DFT results

Crystal, Symmetry, Case, Theory, V/N [A^3/atom], observed
cubic Ca2AuAs, Fm-3m, -, MS0, 23.8, -
orthorhombic La6Cu3Ni, Amm2, under uniaxial strain of +1% in the [010] direction, PET-OMAD-S (machine-learned potential), 24.4, -
hexagonal Al5C3N, P6_3mc, "(0001) biaxial strain, ε = +1%", DFT-LDA, 11.3, unstrained Al5C3N (P63mc): volume 11.22 Å³/atom (diffraction)
KBa2BiO, P4/mmm, -, MACE-MPA-0 (machine-learned potential), 32.5, -
half-Heusler ZrRuTe, -, under uniaxial strain of +0.8% in the [111] direction, PET-OMat-S (machine-learned potential), 21.1, -
hexagonal RuRh, P-6m2, -, LDA+SOC, 13.2, -
MnPt, Pmma, -, r2SCAN meta-GGA, 15.0, MnPt (P4/mmm): volume 13.79 Å³/atom (diffraction)
Sc2Se2Te, Immm, at 4 GPa, r2SCAN meta-GGA, 25.1, -
C4F12P2, P-1, at 0.5 GPa, PET-MAD-S 1.6+D3(BJ) (machine-learned potential), 12.6, -
tetragonal LuInN2, I4_1/amd, -, GGA-PBEsol, 12.9, -
CdZn3Se3Te, R3m, -, r2SCAN meta-GGA, 25.6, -
tetragonal SrAg2GaGe, I4mm, -, r2SCAN+D3(BJ)-ATM, 21.3, -
tetragonal CaPdAlSi2, I-4m2, "(100) biaxial strain, ε = +2.4%", r2SCAN meta-GGA, 18.1, -
RbAuS2, P4/mbm, -, PET-MAD-S 1.6+D3(BJ) (machine-learned potential), 26.0, -
NaCuInGaTe4, I-4, -, r2SCAN+rVV10+SOC, 31.7, -
perovskite KZnF3, Pm-3m, -, GGA-PBEsol, 13.3, volume 13.29 Å³/atom (diffraction)
orthorhombic Cu2GeTe3, Imm2, -, GGA-PBEsol, 26.2, -
monoclinic In2SbGaAlAs5, Cm, -, r2SCAN meta-GGA, 26.8, -
orthorhombic BaGa2S2Se2, Cccm, -, GGA-PBEsol, 26.7, -
hexagonal KAgTe, P-62m, -, SevenNet-l3i5 (machine-learned potential), 28.9, -
MgCd3SeTeS2, Amm2, -, DFT-LDA, 26.3, -
Mg3PCl3, Pm, -, r2SCAN+SOC, 27.3, -
orthorhombic ReFeB2, Amm2, -, GGA-PBEsol, 8.9, -
cubic Hf3TaN, Pm-3m, -, DFT-LDA, 16.5, -
tetragonal ordered Hf0.5Ti0.5O2, I4_1md, -, GGA-PBEsol, 11.4, -
Nb3Pd, Pm-3n, -, rSCAN, 17.3, -
monoclinic MgZnGe2As4, Pc, -, PET-OMat-S (machine-learned potential), 24.6, -
cubic CaMgIn2, Fm-3m, -, GGA-PBEsol, 24.6, -
rhombohedral In3Al2PAs4, R3m, -, PET-MAD-S 1.6 (machine-learned potential), 25.6, -
Ir3Si, P4/mmm, -, DFT-LDA, 13.3, -
trigonal Mo4W5, P-3m1, -, r2SCAN meta-GGA, 15.8, -
monoclinic Cd2BeZnS2Se2, Pm, -, r2SCAN meta-GGA, 22.4, -